First-principles data

Calculations on WPd3Cu2(110) surface (P4/mmm) (7.8 Å slab) with r2SCAN yield a surface energy of 2.04 J/m2. With r²SCAN+D3(BJ), we obtain for Cu substituting for Ni in O1-NiO2 (P-3m1) (1 in 9) a total spin magnetic moment of the cell of 1 μ_B and a highest spin moment of any atom of 0.546 μ_B. Calculations on Zn3S2Te (Imm2) with LDA yield a calculated widest gap in the density of states around E_F of 0.892 eV and a calculated gap between the highest occupied and lowest unoccupied levels of 0.892 eV. Calculations on Sr3Ta2TiO9 (P-3m1) with OFR2 yield an electronic density of states near the Fermi level (within about 0.4 eV) of 0.225 states/eV per atom. Experimentally, undoped RuSi (P213) has a band gap of 0.31 eV (activated resistivity). With HSE06, we obtain for Li substituting for Ru in FeSi-type RuSi (P213) (1 in 16) a calculated widest gap in the density of states around E_F of 0.588 eV and a calculated gap between the highest occupied and lowest unoccupied levels of 0.000 eV. With TM, we obtain for Cr6N2AsP (I-42m) (remark: doubtful: the cells may be in different spin or electronic states, so their differences needn't come from the stated change) an electronic density of states near the Fermi level (within about 0.4 eV) of 0.833 states/eV per atom, a spin polarization ratio near the Fermi energy of -6.33 % and a highest spin moment of any atom of 1.001 μ_B. With TPSS, we obtain for Mg2RuGa3 (R-3m) an electronic density of states near the Fermi level (within about 0.4 eV) of 0.394 states/eV per atom. With r2SCAN, we obtain for W_Ti in TiFe3C (Pm-3m) (sublattice concentration 1/8) a lattice constant a of 3.715 Å, a mean dopant–neighbour distance over the 12 closest atoms of 2.587 Å and a ΔV_atom/V_atom of 0.071 %. With PBEsol, we obtain for TaIr2 (Cmmm) a softest optical mode frequency at q = 0 (negative if unstable) of 75.86 1/cm. Calculations on the (100) surface of BaLaBi (I4/mmm) (7.4 Å film) with r²SCAN+D4+SOC yield a calculated energy gap of 0.00 eV. Calculations on TaW5As6 (Amm2) with PET-OMAD-S (machine-learned potential) yield a ΔE_f of 0.01 eV per atom. Calculations on Cu_Mn in Sr2MnTe2F2 (P-4m2) (sublattice concentration 1/4) with PBEsol+DMFT yield a largest long-lived d-shell local moment in the paramagnetic state of 4.795 μ_B and a largest instantaneous d-shell magnetic moment of 4.818 μ_B. With r2SCAN, we obtain for a (101) film of SrNi4Sn2 (about 8 Å thick, with Pt for the outermost Ni) an electronic density of states near the Fermi level (within about 0.2 eV) of 0.667 states/eV per atom. Calculations on ZrTaNi4Si4 (Cmmm) with SG4 yield a bulk modulus K of 202 GPa. With MS-B86bl, we obtain for Ag_Ni (12-fold site) in TiNi5Si (P4/mmm) (sublattice concentration 1/20) (remark: doubtful: it includes the strain energy of another functional's geometry) a ΔE_sub of 1.68 eV. Calculations on ZrAg4(001) surface (Immm) (7.3 Å slab) with r²SCAN+SOC (remark: doubtful: it includes the strain energy of another functional's geometry) yield a surface energy of 0.95 J/m2. Calculations on Ni8ZnHg5Ge2 (Amm2) with r2SCAN yield a ΔE_f of 0.14 eV per atom. With HSE06, we obtain for BeAg2SnS4 (I-4) a ΔE_f of -0.53 eV per atom. With r²SCAN+D3(BJ), we obtain for Cl substituting for Se (site 1 of 2) in ε-InSe (P-6m2) (1 in 16) a ΔE_sub of 0.53 eV. With BEEF-vdW, we obtain for Ni3CuAl4 (Pmmm) an electronic density of states near the Fermi level (within about 0.4 eV) of 0.332 states/eV per atom. With r²SCAN+rVV10, we obtain for neutral V_Ba in Ba2Sr7 (P-3m1) (Ba-rich limit, 36-atom supercell) (remark: doubtful: it includes the strain energy of another functional's geometry) a formation energy E_f of 1.01 eV. Calculations on Pd3AuP8 (R-3) with r2SCAN yield a lattice constant a of 8.190 Å and a c-axis length of 10.06 Å. With r²SCAN+rVV10, we obtain for ordered TaMoSe2.5Te1.5 (P1) an electronic density of states near the Fermi level (within about 0.4 eV) of 0.368 states/eV per atom. With HSE06, we obtain for O_F (next to 1 Co) in BiCo2F9 (P321) (sublattice concentration 1/27) (remark: not the ground state) a total spin magnetic moment of the cell of 19 μ_B and a highest spin moment of any atom of 3.328 μ_B. With vdW-DF-cx, we obtain for neutral Al_i in TiAgAl3 (R3m) (35 atoms per supercell) an electronic density of states near the Fermi level (within about 0.4 eV) of 0.473 states/eV per atom. With PET-OMat-S (machine-learned potential), we obtain for Ba2HfS2Se2 (I4/mmm) an average volume per atom of 29.3 Å3/atom. With HSE06, we obtain for the (001) face of michenerite (PdBiTe) (6.6 Å slab) a calculated lowest direct bandgap of 0.766 eV. Calculations on a neutral Si-on-Zr antisite in ZrTi2SiO8 (Cmmm) (48-atom cell) with LDA yield a calculated widest gap in the density of states around E_F of 1.593 eV and a calculated gap between the highest occupied and lowest unoccupied levels of 1.593 eV. Calculations on Hf_Zr in Rb2ZrCl2I4 (C2/m) (sublattice concentration 1/4) with PET-OMat-S (machine-learned potential) yield a ΔE_sub of -0.01 eV. With r²SCAN+D4, we obtain for neutral V_S (next to 2 Cd and 4 Mg) in ordered Mg0.5Cd0.5S0.75Se0.25 (Cmmm) (32-atom supercell, referenced to the pure elements) a formation energy E_f of 3.99 eV. Calculations on a (010) film of ScTiGe4 (about 9 Å thick (on the ordered crystal's own axes), with La for the outermost Sc) with r2SCAN yield a calculated energy gap of 0.00 eV. With PBEsol, we obtain for Ca2Mg3Ag (P63/mmc) an electronic density of states near the Fermi level (within about 0.4 eV) of 0.623 states/eV per atom.